1. PtCuAl (P3m1), at 9 GPa: EAM (force field) (remark: doubtful: it relaxed to a cell whose proportions differ from the given one's by over 8%; without LO-TO splitting) top zone-centre optical mode 307 cm⁻¹
2. Sr3Al3Si2TaO14 (P321): DFT (PBEsol) (remark: without LO-TO splitting) top zone-centre optical mode 976 cm⁻¹
3. rock-salt PrAs: DFT (PBEsol) (remark: without LO-TO splitting) top zone-centre optical mode 163 cm⁻¹
4. ThZn2 (P6/mmm): PET-MAD-S 1.6 (machine-learned potential) (remark: without LO-TO splitting) top zone-centre optical mode 171 cm⁻¹
5. NbP (I41md): PET-OMAD-S (machine-learned potential) (remark: without LO-TO splitting) top zone-centre optical mode 373 cm⁻¹ [lab value: highest zone-centre phonon = 391 cm⁻¹ (single crystal, Raman at room temperature)]
6. anatase TiO2, -0.75% uniaxial strain along [001]: rev-vdW-DF2 (remark: without LO-TO splitting) top zone-centre optical mode 629 cm⁻¹ [lab value: unstrained TiO2 (anatase, I41/amd): highest zone-centre phonon = 639 cm⁻¹ (powder, Raman)]
7. CeOSe (F-43m): SevenNet-0 (machine-learned potential) (remark: without LO-TO splitting) top zone-centre optical mode 211 cm⁻¹
8. quartz (SiO2) (P3221), at 3 GPa: DFT (PBEsol) (remark: without LO-TO splitting) top zone-centre optical mode 1128 cm⁻¹ [lab value: SiO2 (P3221) at ambient pressure: highest zone-centre phonon = 1157 cm⁻¹ (1.5 K, infrared reflectivity fit)]